Calculated properties

| compound | symmetry | functional | remark | result | observed |
|---|---|---|---|---|---|
| Ru2Er3Ge3 | #63 | DFT (r2SCAN) | metallic, and in good metals electrons carry most of the heat | ratio of bulk modulus to shear modulus 1.81; longitudinal sound velocity 4.52 km s⁻¹; transverse sound velocity 2.55 km s⁻¹; average speed of sound 2.83 km s⁻¹; Debye temperature TD 314 K; glass limit of κ_lat 0.74 W/mK | - |
| Sn2CuSc6 | #189 | DFT (r2SCAN) | - | DOS(EF) 0.63 per eV per atom | - |
| Sn2InLa2 | #127 | DFT (r2SCAN) | - | cell volume per atom 30.5 Å³ per atom | - |
| CdMg | #51 | DFT (r2SCAN) | - | free-carrier plasma frequency 6.74 eV; square root of the mean-square Fermi velocity 11.6 ×10⁵ m/s; interconnect figure of merit ρλ 13.2 ×10⁻¹⁶ Ω m²; minimum plasma frequency 6.12 eV; maximum plasma frequency 7.34 eV; ρ0λ along the best axis 11.5 ×10⁻¹⁶ Ω m² | - |
| YZrF7 | P21 | DFT (r2SCAN) | - | electron mass parallel to the b-axis 2.3 m₀; conduction-band effective mass along a 2.4 m₀ | - |
| IrBi6O12 | #148 | DFT (r2SCAN) | - | Bader volume averaged over Bi sites 18.5 Å^3; Bader volume averaged over Ir sites 11.1 Å^3; Bader volume averaged over O sites 13.8 Å^3 | - |
| AlRu2Ge | #225 | DFT (r2SCAN) | - | Bader volume averaged over Ru sites 18.1 Å^3; Bader volume averaged over Al sites 4.8 Å^3; Bader volume averaged over Ge sites 12.2 Å^3 | - |
| CuOHCl | #14 | r2SCAN+rVV10 | - | pressure derivative of the band gap 9.2 meV/GPa; calculated volumetric deformation potential of the energy gap -0.46 eV; calculated logarithmic volume derivative of the minimum direct bandgap -0.68 eV; fractional change in magnetic moment per fractional change in volume 0.10; bulk modulus of elasticity 50.3 GPa | bulk modulus = 49.2 GPa (monoclinic Phase-I, powder, 300 K, high-pressure synchrotron XRD) |
| Al11FeCa | #12 | DFT (r2SCAN) | - | nearest-neighbour bond length d(Fe–Al) 2.56 Å; nearest-neighbour Al–Al distance 2.58 Å; nearest-neighbour bond length d(Ca–Al) 3.24 Å | - |
| VAs3O9 | #9 | r2SCAN+U | - | E_form -1.57 eV per atom | - |
| ZnIr2Ta | #47 | DFT (r2SCAN) | - | average interband ε₂ between 800 and 2500 nm 13 | - |
| Ca3MgPa2N6 | C2/m | r2SCAN shifted to the HSE06 gap | - | refractive index at 15° from [001] at a wavelength of 589 nm 2.53; n (E ∥ b, λ = 589 nm) 2.69; index of refraction at 589 nm along a principal axis tilted 30° from a 2.70 | - |